With r2SCAN+SOC, we obtain for cubic ZnIn2 (Fm-3m) (remark: doubtful) a density of states within about 0.4 eV of the Fermi energy of 0.295 states/eV per atom.

Calculations on TiAuIn (Cmcm) with DFT-HSE06 yield a mean atomic volume of 18.4 A^3/atom.

Calculations on a neutral Al-on-Ga antisite (site 1 of 2) in Ga2AlP3 (Cc) (48-atom cell, from the pure elements) with DFT-HSE06 (remark: doubtful: it includes the strain energy of another functional's geometry) yield a defect formation enthalpy ΔHf of -0.43 eV.

With DFT-PBEsol, we obtain for the monoclinic Ta5WC6(110) surface (C2/m) (8.9 Å thick film) a surface energy σ of 2.65 J/m2.

Calculations on tetragonal MoPd12Au3 (P4/mmm) with DFT-PBEsol yield a density of states within about 0.4 eV of the Fermi energy of 1.090 states/eV per atom.

With DFT-r2SCAN, we obtain for Mg2ZnCdS4 (Cm) an electron band mass of 0.23 m0.

With DFT-r2SCAN, we obtain for Hg4Ag5 (I4/mmm) a unit-cell parameter a of 9.073 angstrom, a c-axis length of 4.280 angstrom, a calculated density of 12.65 g/cm^3, a mean nearest-neighbour distance of 2.929 angstrom and an average distance d_avg from Ag to the 12 nearest atoms of 2.998 angstrom.

Calculations on the orthorhombic BaCu2Al(010) surface (Pmmn) (6.9 Å thick film) with vdW-DF2 yield a surface energy σ of 0.81 J/m2.

Calculations on a neutral Mg-site vacancy (site 4 of 5) in anti-B-sesquioxide-type Mg3N2 (C2/m) (45 atoms per supercell) with DFT-r2SCAN yield a mean radial displacement of the defect's first coordination shell (positive outward) of 0.144 angstrom and a largest displacement magnitude among host-lattice atoms of 0.267 angstrom.

With r2SCAN+D3(BJ), we obtain for substitutional Cl on the Te site in orthorhombic Cu3NbS2Te2 (Cmm2) (1-in-8 replacement) a total spin magnetic moment of the cell of 1 μ_B and a maximum site-projected spin moment of 0.538 μ_B.

Calculations on orthorhombic YMnFeGe2 (F222) with DFT-r2SCAN yield a density of states within about 0.4 eV of the Fermi energy of 0.599 states/eV per atom, a spin polarisation in the vicinity of the Fermi level of 14.08 % and a maximum site-projected spin moment of 2.880 μ_B.

With DFT-HSE06, we obtain for LaRuSbO6 (P312) a calculated widest DOS gap near the Fermi level EF of 1.642 eV, a calculated energy gap between occupied and unoccupied states of 1.642 eV and a maximum site-projected spin moment of 1.353 μ_B.

With DFT (LDA), we obtain for a sheet of Bi2SSe2 (R3m) (2 layers) a calculated band-gap energy of 0.48 eV.

With DFT-HSE06, we obtain for a (100) thin film of HfZrTa2Si2 (with a thickness of about 8 Å) a calculated band-gap energy of 0.00 eV.

With DFT-HSE06, we obtain for orthorhombic Ba5SrZrO8 (Immm) a formation energy of -2.88 eV/atom.

With DFT-r2SCAN, we obtain for the monoclinic Co2Pt(100) surface (C2/m) (3.9 Å thick film) a density of states within about 0.2 eV of the Fermi energy of 0.851 states/eV per atom, a spin polarisation in the vicinity of the Fermi level of -62.18 % and a maximum site-projected spin moment of 2.221 μ_B.

Experiment gives CdI2 (P63mc) a smallest direct gap of 3.8 eV (at an unstated temperature, by optical reflectivity, on a single crystal). With r2SCAN+D3(BJ)-ATM, we obtain for a sheet of CdI2 (R-3m) (1 layer) a calculated smallest valence-to-conduction band gap at the same k-point of 3.140 eV.

Calculations on the rhombohedral Pb2Cd2SnSe5(100) surface (R-3m) (10.7 Å thick film) with HSEsol yield a calculated band-gap energy of 0.49 eV.

Calculations on an ultrathin sheet of o-SiP2 (Pnma) (number of layers: 2) with EV93 yield an EA of 3.86 eV.

With DFT-HSE06, we obtain for substitutional P on the Si site (site 4 of 9) in orthorhombic Sn2GeSi9 (Pmm2) (1-in-36 replacement) a calculated energy gap between occupied and unoccupied states of 0.000 eV.

Calculations on the monoclinic CuIn2Se3Cl(010) surface (Cm) (10.2 Å thick film) with DFT-r2SCAN yield a mean nearest-neighbour distance of 2.454 angstrom, a slab thickness between the outermost nuclei of 9.338 angstrom and a closest atom–atom distance of 2.323 angstrom.

Calculations on the orthorhombic Pd5Ag3(110) surface (Fmmm) (11.4 Å thick film) with r2SCAN+SOC yield a work function φ of 4.98 eV.

Calculations on rhombohedral Sc2SbTe (R3m) with HSEsol yield a density of states within about 0.2 eV of the Fermi energy of 0.528 states/eV per atom and a mean magnitude of the group velocity on the Fermi surface of 4.033 10⁵ m/s.

With SevenNet-0 (machine-learned potential), we obtain for trigonal Ni9AgAu2C3 (P-3m1) a mean atomic volume of 11.4 A^3/atom.

Calculations on substitutional Sb on the Ge site (site 1 of 3) in trigonal SiGe (P3m1) (1-in-12 replacement) with DFT-r2SCAN yield a ΔE_sub of 1.16 eV.

With r2SCAN0, we obtain for substitutional C on the P site (site 2 of 2) in trigonal InGa2PAs2 (P3m1) (1-in-8 replacement) (remark: doubtful) a total spin magnetic moment of the cell of 0.000 μ_B and a maximum site-projected spin moment of 0.000 μ_B.

With DFT-r2SCAN, we obtain for substitutional Au on the Rh site in rhombohedral Y2Ir3Rh (R-3m) (1-in-4 replacement) a ΔE_sub of 0.54 eV.

Calculations on the (010) surface of Na2Cu2CrTe4 (C2/m) (7.9 Å film) with DFT (LDA) yield a density of states within about 0.2 eV of the Fermi energy of 0.238 states/eV per atom, a spin polarisation in the vicinity of the Fermi level of 90.96 % and a maximum site-projected spin moment of 3.599 μ_B.

Calculations on orthorhombic Mn3CuO4 (Fmmm) with DFT-HSE06 yield a mean atomic volume of 11.3 A^3/atom.

With MACE-MPA-0 (machine-learned potential), we obtain for a neutral Au-on-Ni antisite in HfNi4Au (F-43m) (24-atom cell, from the pure elements) a defect formation enthalpy ΔHf of 0.65 eV.

Calculations on the trigonal Mg3Ag2Ga4Al2(10-10) surface (P-3m1) (7.6 Å thick film) with vdW-DF-cx yield a work function φ of 4.10 eV.

With DFT-r2SCAN, we obtain for monoclinic In3GaTe2S2 (Pm) a calculated band-gap energy of 0.49 eV.